Calculations on 8H-SiC (P63mc, No. 186) (ε_[0001] = +1.5%, uniaxial) with GGA-PBEsol yield a lowest optical phonon at the zone centre (negative if imaginary) of 108.8 cm⁻¹, a mean lattice thermal conductivity at 300 K of 320.0 W/(m K), a lattice thermal conductivity across the c axis at 300 K of 357.3 W/(m K), a lattice thermal conductivity along the c axis at 300 K of 245.4 W/(m K) and a mean lattice thermal conductivity at 300 K with a single isotope of each element of 360.0 W/(m K). In the lab, unstrained SiC (4H, P63mc) shows a thermal conductivity of 345 W/(m K) (single crystal, along c, 300 K, semi-insulating). In the lab, unstrained SiC (phase not stated) shows a thermal conductivity of 5 W/(cm K) (approximate value). In the lab, unstrained SiC (α, P63mc) shows a thermal conductivity of 490 W/(m K) (in the basal plane).
Calculations on MgCdZnO3 (P-3m1) (-3% uniaxial strain along [0001], other dimensions held) with r²SCAN+D4 yield a computed band gap of 1.90 eV.
Calculations on InAlTe3 (Cmc21, No. 36) with DFT-LDA yield a lowest optical phonon at the zone centre (negative if imaginary) of 25.17 cm⁻¹.
Calculations on CsKLi2ZrSe4 (P2, No. 3) with HSE yield a computed band gap of 3.36 eV.
With LAK, we obtain for KTaN2 (I-42d, No. 122) an energy of formation of -1.21 eV per atom.
Calculations on NaNdSe2 (R-3m) with PBEsol+SOC yield a net moment of 0.74 μB per atom.
Calculations on CaVNiAs2 (I-4m2) with GGA-PBEsol yield an energy of formation of -0.69 eV per atom.
Calculations on Cd3Hg3Se2TeS3 (Cm) with r²SCAN+rVV10 yield an energy of formation of -0.46 eV per atom.
With HISS, we obtain for BaNbSbO6 (Cm) a bulk modulus of 93 GPa.
Calculations on Hf3TiPd2 (P4mm, No. 99) with GGA-PBEsol yield an elastic constant C33 of 178.0 GPa, an elastic constant C44 of 82.19 GPa, a Drude plasma energy (mean over directions) of 4.305 eV, a Drude plasma energy (in the basal plane) of 4.570 eV, a Drude plasma energy (along c) of 3.717 eV and a resistivity times mean free path, ρλ (mean over directions) of 12.78 10⁻¹⁶ Ω m².
With DFT-LDA, we obtain for WMoPt4 (P4/mmm) an energy of formation of -0.35 eV per atom.
Calculations on TiAl5 (C2/m, No. 12) with GGA-PBEsol (remark: without LO-TO splitting) yield a top optical phonon of 341 cm⁻¹.
With PBEsol+SOC, we obtain for HfV4Se10 (P-3m1, No. 164) a density of states within about 0.4 eV of the Fermi level of 0.678 states/eV per atom, a largest spin moment on one atom of 1.101 μB and a largest orbital moment on one atom, in size of 0.011 μB.
With r²SCAN, we obtain for wurtzite ZnSe (P63mc, No. 186) (-3% (10-10) biaxial strain) a lattice constant c of 6.374 Å, a density of 5.457 g/cm³, a mean distance to the nearest neighbour of 2.417 Å, a shortest distance from Se to its first shell of neighbours of 2.417 Å, a longest distance from Se to its first shell of neighbours of 2.444 Å and a strain normal to the (10-10) plane of 2.572 %. Experiment gives unstrained ZnSe (wurtzite, P63mc) a = 3.98, c = 6.53 Å and a density of 5.26 g/cm³ (300 K).
With r²SCAN+D4, we obtain for In2PSb (P3m1, No. 156) a computed band gap of 0.00 eV.
Calculations on FeAl (Imma) (+1% biaxial strain in the (001) plane) with r²SCAN yield a lattice constant a of 3.165 Å, a lattice constant b of 4.052 Å, a lattice constant c of 8.048 Å, a density of 5.330 g/cm³, a mean distance to the nearest neighbour of 2.487 Å and a shortest distance from Fe to its first shell of neighbours of 2.402 Å. In the lab, unstrained FeAl (Pm-3m) shows a density of 5.56 g/cm³.
With GGA-PBEsol, we obtain for Zr2CuAl (Pmmm, No. 47) a density of states within about 0.2 eV of the Fermi level of 0.782 states/eV per atom, a mean Fermi velocity of 4.180 10⁵ m/s, a shear modulus (Hill average) of 45.89 GPa, a Young's modulus (Hill average) of 121.6 GPa, a Drude plasma energy (mean over directions) of 5.111 eV and a resistivity times mean free path, ρλ (mean over directions) of 9.568 10⁻¹⁶ Ω m².
With TM, we obtain for Rb2K2BeAs2 (R-3m) an energy of formation of -0.39 eV per atom.
Calculations on TaWGe2Si2 (C2/m, No. 12) with PET-MAD-S 1.6 (machine-learned potential) yield an energy of formation of -0.14 eV per atom.
Calculations on TiVGe (P4/nmm, No. 129) with SevenNet-0 (machine-learned potential) yield an energy of formation of -0.59 eV per atom.
Calculations on YHfPt4Zn2 (P-6m2, No. 187) with BEEF-vdW yield a density of states within about 0.2 eV of the Fermi level of 0.411 states/eV per atom.
With optPBE-vdW, we obtain for YLuBiO2 (I4mm, No. 107) a volume of 20.0 Å³ per atom.
Calculations on MgCd3O4 (P-43m, No. 215) (ε_[110] = -0.75%, uniaxial) with r²SCAN yield a lowest optical phonon at the zone centre (negative if imaginary) of 78.63 cm⁻¹.
Calculations on Ta4N3 (I4/mmm, No. 139) with r²SCAN+D3(BJ)-ATM+SOC yield a volume of 11.7 Å³ per atom.
With GGA-PBEsol, we obtain for Ca2AlNO2 (Cmc21, No. 36) a bulk modulus of 109 GPa.
Calculations on NbHfCN (R3m, No. 160) with r²SCAN yield a volume of 11.5 Å³ per atom.
With LMBJ, we obtain for LiTaIrGa (F-43m, No. 216) a hole mass (harmonic mean over directions) of 0.320 m_e.
Calculations on Nb5Fe (P4/mmm) with GGA-PBEsol (remark: doubtful) yield a net moment of 0.06 μB per atom.
Calculations on CuC2N3 (Cmcm, No. 63) (-2% (001) biaxial strain) with HSE06+D3 (remark: without LO-TO splitting) yield a top optical phonon of 2498 cm⁻¹. Experiment gives unstrained CuC2N3 (Cmcm) a highest zone-centre phonon of 2294 cm⁻¹ (powder, Raman and infrared spectroscopy).
With DFT-LDA, we obtain for GaAl3As2Bi2 (P3m1) (remark: without LO-TO splitting) a top optical phonon of 352 cm⁻¹.
With vdW-DF2, we obtain for TiPd2 (I4/mmm) (+2% uniaxial strain along [100]) a lowest optical phonon at the zone centre (negative if imaginary) of 111.8 cm⁻¹.
Calculations on ScCu4In (F-43m, No. 216) (ε_[001] = +2.4%, uniaxial) with WC yield a density of states within about 0.2 eV of the Fermi level of 0.117 states/eV per atom.